Calculated properties

r2SCAN gives Cu2 Ge1 Mg1 Se4 in #31 a shear modulus of 25 GPa and a Young's modulus of 65 GPa.

r2SCAN's bands fitted to HSE06's (with spin-orbit coupling) predicts that Ba2 Br1 Sb1 in #166 has a band gap of the bands used, in HSE06 with spin-orbit coupling of 1.28 eV.

r2SCAN gives LaAg6Ga2 in P4/mmm an energy of formation of -0.24 eV/atom.

r2SCANh predicts that Ba1 Cu1 S3 Sm1 in #63 has a density of 5.18 g/cm³ and an energy above competing phases of -66 meV/atom.

r2SCAN gives Gd7 Pt2 Te2 in #44 (remark: the magnetic order is undecided) a net moment of 0.00 μB/atom.

r2SCANh gives rhombohedral LaGaO₃ in #167 a static permittivity of 29.3. In the lab, LaGaO3 (Pnma) shows a static permittivity of 27 (by microwave measurement, on a polycrystal).

r2SCAN gives the (10-13) surface of HfMoN2 in P63/mmc a surface energy of 0.31 J/m2.

r2SCAN predicts that the (001) surface of CaTi2Rh3 in P4/mmm has a surface energy of 0.84 J/m2.

Boltzmann equation in r2SCAN, with S's mass set to 79 gives ordered ZnSe₀.₈S₀.₂ in #82 (temperature: 300, grain: 20, mass of: S, mass: 79.0) a mean lattice thermal conductivity in grains of 20 nm at 300 K by the Boltzmann equation in r2SCAN, with one element's mass changed of 4.06 W/(m K).

r2SCAN predicts that O4 Th1 Ti1 in #88 has a density of 7.27 g/cm³, an energy above competing phases of 17 meV/atom and a cohesive energy of 7.39 eV/atom.

r2SCAN predicts that the (210) facet of Ba5 I4 Tl1 in #87 has a surface energy of 0.29 J/m2.

HSE06 gives HgGaSbTe in R3m a calculated least direct gap of 0.14 eV.

DD-r2SCANH with spin-orbit coupling predicts that Rb2Zn3O4 in C2/c has a calculated band gap of 4.43 eV.

r2SCAN predicts that the (201) surface of KAu3Cd2 in Cmcm has a surface energy of 0.61 J/m2.

r2SCAN gives Sm2Cu2Cd in P4/mbm a width of the hyperbolic range of photon energy of 0.00 eV, a chroma C* of 8, a lightness L* of 76, a redness a* of -1, a yellowness b* of 8 and a least plasma energy over polarisations of 3.84 eV.

r2SCAN+rVV10 gives Bi1 S6 Y3 in #11 a density of 4.68 g/cm³, an energy above competing phases of 21 meV/atom and a cohesive energy of 5.32 eV/atom.

r2SCAN, from the optical spectrum predicts that Bi4 La2 Zn1 in #115 has a plasma energy of the free electrons of 4.64 eV.

phonons alone in r2SCAN, at 300 K gives LaPdCd2 in Cmcm a mean free path of electrons at 300 K in r2SCAN, with any correction for spin-orbit coupling of 7.5 nm and a phonon-limited resistivity at 300 K in r2SCAN, with any correction for spin-orbit coupling of 31.28 μΩ cm.

r2SCAN predicts that AuCu3-type YbTl₃ has a net moment of 0.00 μB/atom.

HSE06 gives Cd6 Ge1 O8 in #225 a calculated band gap of 1.43 eV.

Meep, on r2SCAN gives Co1 Ru1 S4 in #14 a wire-grid extinction ratio at 193 nm of 28.9 dB and a wire-grid transmittance at 193 nm of 27 %.

r2SCAN+rVV10 gives the (40-41) surface of PKU-5 (Al4B6O15) (remark: may be polar) a surface energy of 1.58 J/m2.

r2SCANh predicts that zircon-type ScVO4 in I41/amd has a static permittivity of 17.1.

r2SCAN predicts that In1 Pt1 Y4 in #216 has a bulk modulus of 66 GPa.

r2SCAN+rVV10 gives SrIr2Sn2 in P4/nmm a shear modulus of 36 GPa and a Young's modulus of 99 GPa.

r2SCAN+rVV10 predicts that Cd2 Se4 Sn1 in #82 has a net moment of 0.00 μB/atom.

Boltzmann equation in r2SCAN+U predicts that Mg4 O5 V1 in #87 (remark: without scattering by spins) has a lattice thermal conductivity in its worst direction at 300 K by the Boltzmann equation in r2SCAN+U of 33.12 W/(m K), a mean lattice thermal conductivity at 300 K by the Boltzmann equation in r2SCAN+U of 33.52 W/(m K) and a mean lattice thermal conductivity in r2SCAN+U at 300 K in grains of 20 nm of 10.5 W/(m K).

r2SCAN+rVV10 predicts that cubic NbC has a shear modulus of 218 GPa and a Young's modulus of 532 GPa. Experiment gives NbC (Fm-3m) a shear modulus of 198 GPa (room-temperature experiment of Brown et al. 1966) and a Young's modulus of 580 GPa.

r2SCAN predicts that the (130) surface of Nb10C7 in C2/m has a work function of 3.20 eV.

r2SCAN gives Sr4Cu3Mn2O4Se4 in Ibam a bulk modulus of 84 GPa.

r2SCAN+rVV10 predicts that the (10-14) surface of Na2N2F in R-3m has a surface energy of 0.36 J/m2.

r2SCAN gives Sb2 Sr1 Zn2 in #139 a net moment of 0.00 μB/atom.